Task: estimate the optB88-vdW result for Al substituting for Sn in CaPb2SnTe4 [P2/m] (1 in 4).
Answer: computed largest energy gap near the Fermi level 0.242 eV and computed HOMO-LUMO gap 0.000 eV

Q: What does PBE0 give for Cs2PtF6 [P-3m1]?
A: The computed largest energy gap near the Fermi level is 5.628 eV and the computed HOMO-LUMO gap is 5.628 eV.

Task: estimate the DD-RSH-CAM result for a sulfur dopant on a tellurium site in AlAgTe2 [I-42d] (1/16 substitution).
Answer: computed largest energy gap near the Fermi level 2.285 eV and computed HOMO-LUMO gap 2.285 eV
In experiments on undoped AlAgTe2 (I-42d), the band gap is 2.27 eV (300 K, room-temperature measurement quoted from Tell et al.).

Q: What does HSE06 give for NbTaO5 [Cc]?
A: The computed largest energy gap near the Fermi level is 4.395 eV and the computed HOMO-LUMO gap is 4.395 eV.

Task: estimate the PBEsol result for a neutral silver-site vacancy in AgCsSe4 [P2_12_12_1] (24-site supercell).
Answer: computed largest energy gap near the Fermi level 0.942 eV and computed HOMO-LUMO gap 0.000 eV
Experiment gives undoped AgCsSe4 (P212121) a band gap of 1.63 eV (optical diffuse reflectance).

Q: What does SOGGA11-X give for Ga2MnWO8 [Cmmm]?
A: The computed largest energy gap near the Fermi level is 3.834 eV, the computed HOMO-LUMO gap is 3.834 eV and the maximum local spin moment is 3.023 μB.

Q: What does AM05 give for S substituting for Cl in Rb3LaCl6 [R-3] (1 in 18)?
A: The computed largest energy gap near the Fermi level is 3.254 eV and the computed HOMO-LUMO gap is 0.253 eV.

Q: What does r²SCAN+D3(BJ) give for neutral selenium on the sulfur site (site 3 of 3) in GaIn5Se3S3 [P1] (36-site supercell)?
A: The computed largest energy gap near the Fermi level is 1.084 eV and the computed HOMO-LUMO gap is 1.084 eV.

Q: What does HSE06 give for Zr substituting for Zn (site 3 of 3) in 6H-ZnS [P63mc] (1 in 18)?
A: The computed largest energy gap near the Fermi level is 2.481 eV and the computed HOMO-LUMO gap is 0.509 eV.
Measurements on undoped ZnS (6H, P63mc) find a band gap of 3.84 eV.

Q: What does LDA give for a chlorine dopant on a bromine site (4-fold site) in SnTlBr3 [Cmcm] (1/18 substitution)?
A: The computed largest energy gap near the Fermi level is 1.519 eV and the computed HOMO-LUMO gap is 1.519 eV.

Q: What does r²SCAN0 give for Bi substituting for Ti in Mg2TiO4 [Pbam] (1 in 4) (remark: doubtful)?
A: The computed largest energy gap near the Fermi level is 2.026 eV, the total spin magnetic moment of the cell is 0.333 μB and the maximum local spin moment is 0.067 μB.

Q: What does DD-r²SCANH give for spinel Mg2SiO4?
A: The computed largest energy gap near the Fermi level is 9.185 eV and the computed HOMO-LUMO gap is 9.185 eV.
In the lab, Mg2SiO4 (forsterite, Pnma) shows a band gap of 8.8 eV (298 K, approximate value).

Q: What does PBE0-1/3 give for ordered Sn0.4Si0.6 [I-4m2]?
A: The computed largest energy gap near the Fermi level is 1.591 eV and the computed HOMO-LUMO gap is 1.591 eV.

Task: estimate the PBEsol result for Fr4TiSe4 [I-42m].
Answer: computed largest energy gap near the Fermi level 2.095 eV and computed HOMO-LUMO gap 2.095 eV

Q: What does HISS give for Cr2Ca2O5 [Cm] (remark: not the ground state)?
A: The computed largest energy gap near the Fermi level is 3.130 eV, the computed HOMO-LUMO gap is 3.130 eV and the maximum local spin moment is 2.565 μB.

Q: What does HSE06 give for an antimony dopant on a selenium site (next to 3 Cd and 1 Mg) in ZnCd6MgSe8 [I-4m2] (1/16 substitution) (remark: doubtful)?
A: The computed largest energy gap near the Fermi level is 0.323 eV, the total spin magnetic moment of the cell is 1 μB and the maximum local spin moment is 0.403 μB.